DFT results

Ca2Eu2As2O (I4/mmm), 1 + 1 superlattice by HSE12s → total magnetic moment per atom 2.00 μB per atom
Sn2MoWO8 (Imm2), 1 + 1 superlattice by GGA-PBEsol → total magnetic moment per atom 0.23 μB per atom
zircon dysprosium vanadate by HSEsol → total magnetic moment per atom 0.83 μB per atom
UCuP2 (P4/nmm) by HISS → total magnetic moment per atom 0.53 μB per atom; vs measured: UCuP2 (I4/mmm): saturation moment per atom = 0.245 μB (single crystal, magnetisation)
CrRuFeGa (F-43m) by GGA-PBEsol → total magnetic moment per atom 0.26 μB per atom
CoFeAl4 (P4/mmm) by LDA → total magnetic moment per atom 0.03 μB per atom
Fe2Pt3Ni (P4/mmm) by v2-sregTM → total magnetic moment per atom 1.30 μB per atom
FeNiPd3Au (Pmmm), 1 + 1 superlattice by r²SCAN → total magnetic moment per atom 0.83 μB per atom
MnIr2Co (P4/mmm) by PBEsol+SOC → total magnetic moment per atom 0.48 μB per atom
Mo2Fe3Co2Ni3 (Pc), 2 + 2 superlattice by r²SCAN (remark: doubtful: it relaxed to a cell whose proportions differ from the given one's by over 8%) → total magnetic moment per atom 1.06 μB per atom
CsGdS2 (R-3m) by HSE12s → total magnetic moment per atom 1.75 μB per atom
LaPrFe2Ge6 (Pmn2_1), 2 + 2 superlattice by GGA-PBEsol → total magnetic moment per atom 0.18 μB per atom
NdPt2Ge2 (I4/mmm) by r²SCAN (remark: doubtful: the cell isn't fully relaxed) → total magnetic moment per atom 0.70 μB per atom
paramontroseite vanadium dioxide by vdW-DF-C09 → total magnetic moment per atom 0.33 μB per atom
CoNiCuSn (Amm2), 1 + 1 superlattice by LDA → total magnetic moment per atom 0.00 μB per atom
Ce2CuAgO2S2 (P-4m2), 1 + 1 superlattice by GGA-PBEsol → total magnetic moment per atom 0.25 μB per atom
UBiTe (P4/nmm) by WC → total magnetic moment per atom 0.89 μB per atom; vs measured: saturation moment per atom = 0.7333 μB (single crystal, along c, 2 K, VSM magnetisation against field)
Mg4TiIn (Amm2) by r²SCAN → total magnetic moment per atom 0.37 μB per atom
CoAgPtNiAl4 (Pmmm), 1 + 1 superlattice by MGGAC → total magnetic moment per atom 0.17 μB per atom
Fe2Co4ZnSi (P4/nmm), 2 + 2 superlattice by r²SCAN-L → total magnetic moment per atom 1.26 μB per atom
TaFe2Ni2Zn (P-4m2), 2 + 2 superlattice by r²SCAN → total magnetic moment per atom 0.83 μB per atom
FeRuAlP (Pmm2), 1 + 1 superlattice by HSE06 (remark: doubtful: the cell isn't fully relaxed) → total magnetic moment per atom 0.53 μB per atom
MnSeTe, 2D sheet, two layers, parallel, Se over Te by rVV10 → total magnetic moment per atom 0.97 μB per atom
B2 NiMn (Pm-3m) by r²SCAN → total magnetic moment per atom 2.39 μB per atom
hcp Ni (P63/mmc) by SOGGA → total magnetic moment per atom 0.64 μB per atom; vs measured: Ni (fcc, Fm-3m): saturation moment per atom = 0.606 μB (0 K)
MnCoFe2 (P4/mmm), 4 + 4 superlattice by r²SCAN → total magnetic moment per atom 2.06 μB per atom
MnFe2Ge (P4/mmm) by WC → total magnetic moment per atom 1.49 μB per atom; vs measured: MnFe2Ge (alloy, P63/mmc): saturation moment per atom = 1.375 μB (saturation magnetization)
NbVSe4 (R3m), 1 + 1 superlattice by r²SCAN+D3(BJ) → total magnetic moment per atom 0.19 μB per atom
MnVFeSi (F-43m), 1 + 1 superlattice by HSE03 (remark: not the ground state; doubtful) → total magnetic moment per atom 1.14 μB per atom
MnPd2Si (Cmcm) by r²SCAN → total magnetic moment per atom 1.07 μB per atom
rutile-type cupric fluoride (P4_2/mnm) by TPSS → total magnetic moment per atom 0.33 μB per atom
GdYRu2Pd2 (Imm2), 1 + 1 superlattice by r²SCAN → total magnetic moment per atom 1.17 μB per atom